DFT results

Crystal; Space group; Case; Method; Remark; Result; observed
Hf2CoN; Cmcm; -; TM; -; density of states within about 0.2 eV of the Fermi level 0.648 states/eV per atom; -
Mg2CdZnO4; P-42m; -; PBEsol+U; -; volume 12.8 Å³/atom; -
TiCo3; R-3m; -; PBEsol+SOC; -; computed band gap 0.00 eV; -
HfTiPd2W2; Imm2; +2.25% uniaxial strain along [010], other dimensions held; r²SCAN; -; lowest optical phonon at the zone centre (negative if imaginary) -33.11 cm⁻¹; -
tin diselenide; I-42d; -; DD-r²SCANH; -; computed smallest direct gap 2.550 eV; SnSe2 (CdI2 type (C6), P-3m1): smallest direct gap 1.62 eV (direct transition, optical absorption)
Y4Ru3In; P4/mmm; -; r²SCAN+rVV10; -; density of states within about 0.2 eV of the Fermi level 0.557 states/eV per atom; -
KLaTi2O6; P4/mmm; -; HSE; -; computed band gap 3.34 eV; -
ScGe2SbS5; Cm; -; HSE; -; volume 23.7 Å³/atom; -
orthorhombic tin selenide; Pnma; uniaxially strained by +0.8% along [100]; PBEsol0; -; computed smallest direct gap 1.928 eV; unstrained SnSe (orthorhombic layered Pmcn, Pnma): smallest direct gap 1.05 eV (300 K, polarised white-light reflection/transmission)
ordered Hf0.5Zr0.5GeO4; I-4m2; (100)-plane biaxial strain: +1.5%; r²SCAN; -; volume 11.9 Å³/atom; -
ZrSi2O6; P-31m; -; HSE; -; computed band gap 5.54 eV; -
Rb2PdSeS; C2/m; -; PBE0; -; "shear modulus (Hill average) 15.25 GPa; Young's modulus (Hill average) 39.31 GPa; highest zone-centre vibration of the computed cell 297.4 cm⁻¹; energy of mixing from Rb2PdS2 and Rb2PdSe2 in the Immm structure 6.348 meV/atom; Poisson's ratio (Hill average) 0.289; longitudinal speed of sound in a polycrystal 3.351 km/s"; -
InGa2BN4; R3m; -; GW (G0W0@r²SCAN); -; computed smallest direct gap 2.047 eV; -
Mn3Al2Sn; P-3m1; -; LDA; -; energy of formation 0.01 eV/atom; -
BeLiVO4; I-4; (100)-plane biaxial strain: +2.25%; GGA-PBEsol; without LO-TO splitting; top optical phonon 871 cm-1; -
TaAu2; P63/mmc; -; optPBE-vdW; -; energy of formation 0.12 eV/atom; -
MgCdZnO3; P-3m1; uniaxially strained by -3% along [0001]; r²SCAN-L; -; "energy relative to the unstrained cell 7.164 meV/atom; uniaxial stress, positive in tension -6.677 GPa"; -
ordered Pb2CdSe2.5Te0.5; P-3m1; (0001)-plane biaxial strain: -0.75%; HSE; -; strain normal to the (0001) plane 0.739 %; -
LiIrSe2; R-3m; (11-20)-plane biaxial strain: -3%; r²SCAN; -; lowest optical phonon at the zone centre (negative if imaginary) 100.3 cm⁻¹; -
CoPt3Si8; Cmmm; -; PET-OMat-S (machine-learned potential); -; bulk modulus 152 GPa; -
chalcopyrite silver aluminum selenide; I-42d; under 1.5 GPa; PBEsol+D3(BJ); -; volume 22.9 Å³/atom; AgAlSe2 (I-42d) at ambient pressure: volume 23.83 Å³/atom (diffraction)
KZnSb; P63/mmc; -; r²SCAN; -; "lattice constant a 4.523 Å; lattice constant c 10.57 Å; density 4.013 g/cm³; mean distance to the nearest neighbour 2.979 Å"; a = 4.54, c = 10.5 Å (diffraction)
CuGaI4; I-4; -; r²SCAN+D3(BJ); -; computed band gap 1.90 eV; -
Sr2CaAu; P4mm; -; r²SCAN; -; volume 37.3 Å³/atom; -